DFT results

| compound | symmetry | system | method | remark | result | measured |
|---|---|---|---|---|---|---|
| InAuAs2 | P4/mmm | - | PBEsol | - | volume per atom 20.3 Å³/atom | - |
| Cd3S2Se | Cm | - | PBE | - | volume per atom 27.3 Å³/atom | - |
| YF3 | Immm | - | LDA | - | volume per atom 14.0 Å³/atom | YF3 (Pnma): volume = 11.96 Å³/atom (diffraction) |
| Cd5Zn3Te8 | Cm | - | PBE | - | E_form -0.45 eV per atom | - |
| VZn2AsO7 | C2/m | - | revPBE | doubtful: it includes the strain energy of another functional's geometry | E_form -1.46 eV per atom | - |
| magnesium cobaltite (MgCo2O4) | Pmmn | -3.6% biaxial strain in the (100) plane, other dimensions held | PBE | - | energy relative to the unstrained structure 32.97 meV/atom; mean in-plane normal stress in the tension-positive convention -16.23 GPa | - |
| wurtzite zinc telluride | P63mc | - | r²SCAN+D3(BJ) | - | calculated band-gap energy 1.84 eV | ZnTe (P63mc): band gap = 2.3 eV (nanostructure, micro-photoluminescence of single nanowires at room temperature) |
| Au2CoIn | P3m1 | on the lattice of Au2AgIn | LDA | - | magnetic moment 0.40 μ_B/atom | - |
| ordered MgSe0.5Te0.5 | R3m | - | LAK | - | conduction-band effective mass 0.23 m_0 | - |
| GaInCu2O4 | P-3m1 | at 9 GPa | PBEsol | - | conduction-band effective mass 0.48 m_0 | - |
| yttrium orthotantalate (YTaO4) | P-4m2 | - | PBEsol | doubtful | conduction-band effective mass 0.66 m_0 | - |
| RePbO3 | P63mc | - | PBEsol | - | mean density of states in a window of roughly ±0.2 eV centred on E_F 0.423 states/eV per atom | - |
| NiHfGe | F-43m | - | PBEsol | - | bulk elastic modulus 159 GPa | - |
| Zn5C2Te | P-62m | -3% biaxial strain in the (0001) plane | HSE03 | - | calculated band-gap energy 0.51 eV | - |
| HfN | P63mc | - | MS2 | - | mean density of states in a window of roughly ±0.2 eV centred on E_F 0.672 states/eV per atom; mean carrier speed at the Fermi energy 4.266 10⁵ m/s; E − E_rocksalt 517.9 meV/atom | - |
| Ga2Al3As5 | R3m | -4.5% biaxial strain in the (10-10) plane | PBE | - | conduction-band effective mass 0.16 m_0 | - |
| Al4Ba | I4/mmm | +3% biaxial strain in the (001) plane | PBE+D3 | - | mean density of states in a window of roughly ±0.2 eV centred on E_F 0.316 states/eV per atom; energy relative to the unstrained structure 11.70 meV/atom; mean in-plane normal stress in the tension-positive convention 2.337 GPa | - |
| alpha-Si3N4 | P31c | +3% biaxial strain in the (11-20) plane, other dimensions held | WC | - | calculated lowest direct band-gap energy E_dir 4.508 eV | unstrained Si3N4 (P31c): optical gap = 5.6 eV (powder, diffuse reflectance edge) |
| Ba2OS | R-3m | +2% biaxial strain in the (0001) plane | PBEsol | without LO-TO splitting | maximum zone-center phonon frequency (no LO-TO splitting) 279 cm^-1 | - |
| Pb3WO5BrCl | Cmcm | -2% biaxial strain in the (010) plane | PBE | doubtful | conduction-band effective mass 1.56 m_0 | - |
| NiPd5Ge3 | Amm2 | - | SevenNet-l3i5 (machine-learned potential) | - | G_H 29.37 GPa; Hill-averaged Young's modulus 82.78 GPa; Poisson's ratio (Hill) 0.409; longitudinal sound velocity v_l (polycrystalline) 4.378 km/s; v_t (polycrystal) 1.716 km/s; Debye temperature from elastic constants 235.0 K | - |
| CoIn2TiN4 | P-6m2 | - | PET-OMat-S (machine-learned potential) | - | elastic tensor component C44 27.96 GPa; Poisson's ratio (Hill) 0.390; longitudinal sound velocity v_l (polycrystalline) 5.389 km/s; v_t (polycrystal) 2.292 km/s; Debye temperature from elastic constants 324.4 K | - |
| Bi4MnRuBa2 | I-4m2 | +1.5% biaxial strain in the (001) plane | r2SCAN | doubtful | mean density of states in a window of roughly ±0.2 eV centred on E_F 0.969 states/eV per atom | - |
| VCaF5 | C2/c | - | r2SCAN | - | highest spin moment of any atom 1.860 μB | - |